DFT results

formula, symmetry, system, expt., method, remark, result
NbRu4Co3, Cmm2, at 1.5 GPa, -, CHGNet 0.3.0 (machine-learned potential), -, volume 13 Å³ per atom
BaScGeF, "P4/nmm, no. 129", keeping the BaScSiF lattice, -, DFT (r2SCAN), -, elastic constant C33 49.65 GPa; elastic constant C44 21.05 GPa; Poisson's ratio (Hill average) 0.278; longitudinal speed of sound in a polycrystal 4.091 km/s; transverse speed of sound in a polycrystal 2.269 km/s; elastic Debye temperature 256.8 K
hexagonal hafnium diboride, -, +3% uniaxial strain parallel to [1-100], unstrained HfB2 (P6/mmm): volume = 9.90 Å³/atom (diffraction), DFT (PBEsol), -, volume 10 Å³ per atom
Sc4AsSe3, "Cmmm, no. 65", -1.5% uniaxial strain parallel to [010], -, DFT (PBEsol), -, "density of states within about 0.2 eV of the Fermi level 0.468 states/eV per atom; energy relative to the unstrained cell 3.178 meV/atom; uniaxial stress, positive in tension -3.357 GPa"
plutonium diselenide (PuSe2), "P4/nmm, no. 129", under biaxial strain of +0.5% in the (001) plane, -, PBEsol+SOC, -, "density of states within about 0.2 eV of the Fermi level 1.989 states/eV per atom; largest spin moment on one atom 4.654 μB; largest orbital moment on one atom, in size 2.484 μB"
Fe2PdMn6, C2/m, -, -, PBEsol+DMFT, not the ground state, largest lasting moment of a d shell in the paramagnet 1.759 μB; largest instantaneous moment of a d shell 2.631 μB; mass enhancement of the quasiparticles 2.572
Sr2ZrAu3Sb4, "P-4m2, no. 115", keeping the Sr2ZrPd3Sb4 lattice, -, MACE-MPA-0 (machine-learned potential), -, shear modulus (Hill average) 17.90 GPa; Young's modulus (Hill average) 50.46 GPa; elastic constant C11 102.2 GPa; elastic constant C12 78.40 GPa; elastic constant C13 88.61 GPa; elastic constant C33 138.5 GPa
MgPb3S3Se, R3m, +3% biaxial strain in the (0001) plane, -, hybrid DFT (HSE06), -, onset of strong absorption (10 per μm) 2.427 eV; reflectance at 589 nm 36.88 %; refractive index at 589 nm 4.086; extinction coefficient at 589 nm 0.166; refractive index at 193 nm 1.087; extinction coefficient at 193 nm 1.692
Sc2SeTe2, "R-3m, no. 166", -, -, DFT (LDA), -, volume 25 Å³ per atom
Mn2CuGe, "P4/mmm, no. 123", AFM ↑↑↓↓, -, DFT (PBEsol), -, net moment 0.0 μB per atom
C16H12N8Se2, "P-1, no. 2", -, -, MACE-MPA-0+D3(BJ) (machine-learned potential), -, volume 12 Å³ per atom
Fe4PtPdNi2, "Cmmm, no. 65", under an applied pressure of 2.5 GPa, -, TASK, -, density of states within about 0.2 eV of the Fermi level 0.569 states/eV per atom; spin polarisation near the Fermi level -60.21 %; largest spin moment on one atom 3.161 μB
iron indium sulfide (FeIn2S4), "I-4, no. 82", -, -, vdW-DF2, -, density of states within about 0.2 eV of the Fermi level 0.497 states/eV per atom; spin polarisation near the Fermi level -100 %; largest spin moment on one atom 3.234 μB
ZnPbTe2, "P4/mmm, no. 123", -, -, PET-OMAD-S (machine-learned potential), -, energy of formation -0.1 eV per atom
CrTi3C2N2, P-6m2, -, -, DFT (r2SCAN), -, reflectance at 589 nm 42.14 %; refractive index at 589 nm 3.396; extinction coefficient at 589 nm 2.037; refractive index at 193 nm 2.077; extinction coefficient at 193 nm 2.023
C6H6S6, P21/c, +0.8% uniaxial strain along [010], -, HSE06+D3, -, longest distance from C to its first shell of neighbours 1.096 Å; mean transverse strain -0.082 %
Ba2ScNbO6, "Amm2, no. 38", under biaxial strain of -3% in the (010) plane, -, DFT (PBEsol), -, lowest optical phonon at the zone centre (negative if imaginary) 84.13 cm⁻¹
CsNaLaRuO6, "F-43m, no. 216", -, -, revTPSS, -, density of states within about 0.2 eV of the Fermi level 0.519 states/eV per atom
Pd8Ge, I4/mmm, -, -, optB88-vdW, -, calculated band gap 0.0 eV
Cu2CdSiS4, "I-42m, no. 121", -, Cu2CdSiS4 (Pmn21): volume = 19.24 Å³/atom (diffraction), PET-OMat-S (machine-learned potential), -, volume 19 Å³ per atom
niobium tetratelluride (NbTe4), "P4/mcc, no. 124", under biaxial strain of -1.5% in the (100) plane, "unstrained NbTe4 (P4/mcc): band gap = 0 eV (metallic, no gap)", hybrid DFT (HSE06), -, calculated band gap 0.0 eV
Hf4Si2GeZn, "P-6m2, no. 187", -, -, r2SCAN+SOC, -, density of states within about 0.2 eV of the Fermi level 0.531 states/eV per atom
HfPd2In, "P4/mmm, no. 123", +1.5% uniaxial strain parallel to [100], -, DFT (PBEsol), -, volume 18 Å³ per atom
Ag4SiGeS6, "P1, no. 1", -, -, B1WC, -, calculated smallest direct gap 1.929 eV